r2SCAN+rVV10 predicts that the (010) surface of Sr2FeTaO6 (space group P21/c) (8.4 Å film) (remark: not the ground state) has a net magnetic moment μ of 0.50 μB/atom. r2SCAN+SOC predicts that a neutral vacancy on the Cu sublattice (VCu) in Cu2SrSe2 (space group P-3m1) (45 atoms/cell) has a computed maximum bandgap in the neighbourhood of the Fermi energy of 1.016 eV and a computed energy separation between the highest filled and lowest empty states of 0.000 eV. PBEsol gives RuNb8(101) (space group I4/mmm) (d_slab = 12.3 Å) a surface formation energy of 2.78 J/m2. HSE06 gives Ti2Pt2GeSi (space group Pm) a computed maximum bandgap in the neighbourhood of the Fermi energy of 1.661 eV and a computed energy separation between the highest filled and lowest empty states of 1.661 eV. PBEsol predicts that a neutral native C interstitial (C_i) in MoTiZr2C4 (space group R3m) (32 atoms/cell) has an electronic density of states near the Fermi level (within about 0.4 eV) of 0.264 states/eV per atom. HSE06 predicts that a neutral vacancy on the Ta sublattice (VTa) (site 3 of 3) in Al2WTa5C4 (space group P-3m1) (48 atoms/cell) has an electronic density of states near the Fermi level (within about 0.4 eV) of 0.301 states/eV per atom. SevenNet-0+D3(BJ) (machine-learned potential) predicts that neutral antisite Cd on the Te sublattice (CdTe) (next to 4 Cd) in ZnCd3Se2Te2 (space group Pmm2) (32-atom cell, chemical potentials of the pure elements) has an E_form of 1.71 eV. r2SCAN+D4 gives a neutral vacancy on the Al sublattice (VAl) in AlGa2N2P (space group P6_3mc) (36-atom cell, chemical potentials of the pure elements) an E_form of 5.27 eV. rVV10 gives a neutral Pt vacancy in Pt3Pd5 (space group R-3m) (32-atom cell) an electronic density of states near the Fermi level (within about 0.4 eV) of 1.633 states/eV per atom. PBEsol gives SrTe3 (space group P-42_1m) a lattice parameter a of 7.764 Å and a cell parameter along the c axis of 4.145 Å. vdW-DF-cx gives a sheet of In3GaTe4 (remark: doubtful: it includes the strain energy of another functional's geometry) a ΔEf of -0.19 eV atom⁻¹. HSE06 gives Ca2InGaP2 (space group P4mm) an electronic density of states near the Fermi level (within about 0.4 eV) of 0.193 states/eV per atom. HSE06 predicts that Ga5Ti2(100) (space group P4/mbm) (d_slab = 4.5 Å) has a work function of 3.85 eV. PBEsol predicts that InRh2U2(100) (space group P4/mbm) (d_slab = 3.8 Å) has a ⟨dNN⟩ of 2.619 Å, a vertical distance between the film's topmost and bottommost nuclei of 1.966 Å and a shortest interatomic distance of 2.599 Å. HSE06 gives a Cd atom occupying an In lattice site (CdIn) (site 1 of 5) in Ga2In5P6As (space group Cm) (dopant: Cd, 10%) a computed maximum bandgap in the neighbourhood of the Fermi energy of 1.370 eV and a computed energy separation between the highest filled and lowest empty states of 0.000 eV. r2SCAN+D3(BJ) predicts that silver aluminium sulfide(11-20) (space group R-3m) (d_slab = 12.3 Å) has an EA of 3.98 eV. PBEsol gives ScSmSi(001) (space group I4/mmm) (d_slab = 7.8 Å) a ⟨dNN⟩ of 2.934 Å, a vertical distance between the film's topmost and bottommost nuclei of 5.462 Å and a shortest interatomic distance of 2.844 Å. MACE-MPA-0 (machine-learned potential) gives a neutral vacancy on the Cu sublattice (VCu) in AlZn2Cu (space group I4/mmm) (36-atom cell, chemical potentials of the pure elements) an E_form of 0.39 eV. r2SCAN predicts that ZnAg2Sr(11-20) (space group R3m) (d_slab = 6.8 Å) (remark: doubtful: the cells may differ in a second way, such as a distortion that only some of them made, so their differences needn't come from the stated change) has a vertical distance between the film's topmost and bottommost nuclei of 5.237 Å. r2SCAN gives Ti4MgCaO8 (space group Amm2) a ΔEf of -3.14 eV atom⁻¹. r2SCAN gives Cr8Co (space group I4/mmm) an electronic density of states near the Fermi level (within about 0.4 eV) of 0.790 states/eV per atom, a near-EF spin polarization of 14.52 % and a maximum spin magnetic moment on a single atom of 1.720 Bohr magnetons. r2SCAN+SOC gives Ge6Si5C (space group Pm) an electronic density of states near the Fermi level (within about 0.4 eV) of 0.053 states/eV per atom. PET-MAD-S 1.6 (machine-learned potential) gives CdPb2SeTe2 (space group P3m1) (remark: without LO-TO splitting) a highest optical phonon frequency at Γ of 133 cm^-1. HISS gives ScSeS(100) (space group P-1) (d_slab = 11.2 Å) (remark: doubtful: the k-mesh, or the interpolation on it, may be too coarse) a computed smallest direct gap of 1.619 eV. BEEF-vdW gives a sheet of VSn3SSe7 (space group Cm) (1 layer) a computed energy band gap of 0.00 eV. r2SCAN predicts that Al3PdIr2Zr3 (space group P-62m) has a volume of 17.4 Å³/atom. rVV10 predicts that a sheet of ScBi2SbTe6 (space group Pm) (2 layers) (remark: doubtful) has an EA of 5.02 eV. r2SCAN predicts that Sn2In3Ca3(001) (space group Cmcm) (d_slab = 16.3 Å) has a surface formation energy of 0.52 J/m2. HSE06 predicts that magnesium orthogermanate (space group Cmc2_1) has a volume of 9.3 Å³/atom. Experimentally, Mg2GeO4 (Fd-3m) has a volume of 10.01 Å³/atom (diffraction). SCAN+rVV10 predicts that Bi2As2Se3O4 (space group Amm2) (remark: doubtful: the gap is so narrow that the bands may be inverted) has a mh* (harmonic average over directions) of 0.363 mₑ. MACE-MPA-0 (machine-learned potential) gives an Ag atom occupying a Pb lattice site (AgPb) in Sn2PbS3 (space group P-3m1) (substitution level 1/4) a substitutional energy of 0.95 eV. r2SCAN predicts that neutral antisite Mo on the Nb sublattice (MoNb) in Mo2W5Nb (space group I4/mmm) (32 atoms/cell) has an electronic density of states near the Fermi level (within about 0.4 eV) of 0.427 states/eV per atom.